Computed values

WC-type niobium(III) nitride (P-6m2, no. 187) by LAK → atomic volume 11.1 Å³ per atom; vs observed: volume = 10.44 Å³/atom (diffraction)
tetragonal stannic sulfide (P4_2/nmc, no. 137) by LDA+SOC → atomic volume 24.0 Å³ per atom
In2ScGa2AlN6 (Cm), +1% uniaxial strain along [001] by MACE-MPA-0 (machine-learned potential) → atomic volume 13.4 Å³ per atom
fluorite-type PtSn2 by PBE → atomic volume 23.3 Å³ per atom; vs observed: volume = 22.25 Å³/atom (diffraction)
Cs3RbF4 (Cmmm), -1.5% uniaxial strain along [100] by PBE → atomic volume 27.3 Å³ per atom
trigonal CsRbHfF6 (P3m1, no. 156) by PBE → atomic volume 19.8 Å³ per atom
rhombohedral Zn5SSe4 (R3m, no. 160), (0001) in-plane biaxial strain of +0.5% by WC → atomic volume 21.9 Å³ per atom
tetragonal Fe2Ni (I4/mmm, no. 139) by r2SCAN → atomic volume 11.4 Å³ per atom